Computed values

SmScSi (I4/mmm), under biaxial strain of -2.4% in the (100) plane | DFT-PBEsol | calculated band gap: 0.00 eV
Cu3AsTe4 (Pmn21) | DFT-PBEsol | N(E) within ~0.4 eV of EF: 0.436 states/eV per atom
NaPbCoH6 (F-43m) | DFT-HSE06 | volume: 10.4 Å^3/atom
Co2Ni2Cu3 (Imm2), at 16 gigapascals | DFT-PBEsol | volume: 10.1 Å^3/atom
Hf2Mn (I4/mmm) | LAK | formation energy per atom: 0.21 eV/atom
Mg3S2Se (P-4m2) | PET-OMat-S+D3(BJ) (machine-learned potential) | formation energy per atom: -1.40 eV/atom
RhAgNiAl5 (P3m1), at 4 gigapascals | DFT-r2SCAN | N(E) within ~0.2 eV of EF: 0.210 states/eV per atom
Cd2HgSe3 (P3m1) | DFT-r2SCAN | volume: 29.2 Å^3/atom
α-quartz SiO2 (P3221) | DFT-r2SCAN | volume: 12.7 Å^3/atom; vs measured: volume 12.56 Å³/atom (298 K, diffraction)
Ta4Ru2NiAl9 (P4mm) | MGGAC | N(E) within ~0.4 eV of EF: 0.586 states/eV per atom
VTiTaO6 (P42nm) | SCAN (remark: doubtful: it includes the strain energy of another functional's geometry) | formation energy per atom: -3.11 eV/atom
Ag2Al (Cmmm) | EAM (force field) (remark: doubtful: it relaxed to a cell whose proportions differ from the given one's by over 8%) | volume: 16.8 Å^3/atom